Computed values

[PET-OMat-S (machine-learned potential)] Ca4SbBr5 (space group C2/m), -1.5% uniaxial strain along [010]: atomic volume = 34.4 Å^3/atom
[r2SCAN meta-GGA] rock-salt cadmium telluride (space group Fm-3m), (111) biaxial strain, ε = +0.75%: atomic volume = 28.4 Å^3/atom; vs experimental value: unstrained CdTe (F-43m): volume = 34.01 Å³/atom (diffraction)
[DFT (PBEsol)] Pt2Mo (space group P6/mmm): atomic volume = 15.1 Å^3/atom; vs experimental value: Pt2Mo (Immm): volume = 14.77 Å³/atom (diffraction)
[HSE06 hybrid DFT] K2GeBr4 (space group I4/mmm): atomic volume = 35.9 Å^3/atom
[MACE-MPA-0 (machine-learned potential)] AlZnCo2Rh2Ti2 (space group Pmmm): atomic volume = 13.3 Å^3/atom
[EAM (force field)] Pd3Pt3Fe (space group Cm): atomic volume = 14.2 Å^3/atom
[HSE06 hybrid DFT] AlZn7Eu2 (space group P-4m2), ε_[110] = -1%, uniaxial: atomic volume = 20.4 Å^3/atom
[r2SCAN meta-GGA] ordered Sr0.5Ca0.5Se2 (space group C2/m): atomic volume = 28.4 Å^3/atom
[DFT (PBEsol)] NbHf4N4 (space group I4/m): atomic volume = 12.3 Å^3/atom
[HSE06+D3(BJ)] C2H4O2SSe (space group Pc), at 6 GPa: atomic volume = 9.4 Å^3/atom; vs experimental value: C2H4O2SSe (Pc) at ambient pressure: volume = 11.87 Å³/atom (173 K, diffraction)
[SevenNet-0 (machine-learned potential)] Ga4NAs3 (space group Cm), at 10 GPa: atomic volume = 17.8 Å^3/atom
[PET-MAD-S 1.6 (machine-learned potential)] CdAg8 (space group I4/mmm): atomic volume = 17.7 Å^3/atom
[r2SCAN-L] Zn2TlKAs2 (space group P-3m1): atomic volume = 25.9 Å^3/atom
[r2SCAN meta-GGA] BaPbSeTe (space group R3m): atomic volume = 36.1 Å^3/atom
[PET-MAD-S 1.6 (machine-learned potential)] Pd3Zn2In (space group P4/mmm), -2.4% uniaxial strain along [100]: atomic volume = 15.1 Å^3/atom
[HSE06 hybrid DFT] indium disilicate (In2Si2O7) (space group Fd-3m), at 5 GPa: atomic volume = 9.3 Å^3/atom; vs experimental value: In2Si2O7 (C2/m) at ambient pressure: volume = 11.89 Å³/atom (300 K, diffraction)
[r2SCAN meta-GGA] PbHgCu2Se2Te2 (space group C2): atomic volume = 28.3 Å^3/atom
[BEEF-vdW] SnW3Ta2 (space group Cmmm): atomic volume = 17.5 Å^3/atom
[DFT (PBEsol)] NiPtCoSi3 (space group Pmm2), (100) biaxial strain, ε = +0.5%: atomic volume = 13.4 Å^3/atom
[PET-OMat-S (machine-learned potential)] SnGe5SeTe5 (space group Cm), ε_[001] = -3%, uniaxial: atomic volume = 28.4 Å^3/atom
[DFT-LDA] Nb3TiC2Sn2 (space group P3m1): atomic volume = 15.1 Å^3/atom
[r2SCAN meta-GGA] Al2PdIr2MnTi2 (space group P-4m2), (001) biaxial strain, ε = +0.8%: atomic volume = 14.0 Å^3/atom
[HSE06 hybrid DFT] In2Mg3O6 (space group R3m): atomic volume = 12.7 Å^3/atom
[DFT (PBEsol)] In3Sb2Te (space group P63/mmc): atomic volume = 28.1 Å^3/atom